Mn1 O4 Ti1 V1 (Cm, No. 8), (010) plane strained biaxially by +0.8%
functional: DFT-PBEsol
maximum distance from O to its first-shell neighbors: 2.130 angstrom
strain perpendicular to the (010) plane: -0.605 %

FeSi4O4 (Cmmm)
functional: v2-sregTM
net magnetic moment μ: 0.26 Bohr magnetons per atom

Ca2MgAg4Ga3 (P-4m2)
functional: DFT-HSE06
remark: doubtful: it includes the strain energy of another functional's geometry
E_f: -0.26 eV per atom

C30H12O4 (P-1, No. 2), pressurized to 2 GPa
functional: rVV10
a-axis lattice constant: 8.650 angstrom
unit-cell edge length b: 9.216 angstrom
c lattice constant: 11.50 angstrom
mass density: 1.817 g/cm³
mean nearest-neighbour (NN) spacing: 1.221 angstrom
shortest C–X distance (X in the first shell): 1.082 angstrom
measured: C30H12O4 (P-1): a = 8.91, b = 9.404, c = 11.968 Å (single crystal, 100 K, synchrotron single-crystal X-ray diffraction, on the paper's own axes)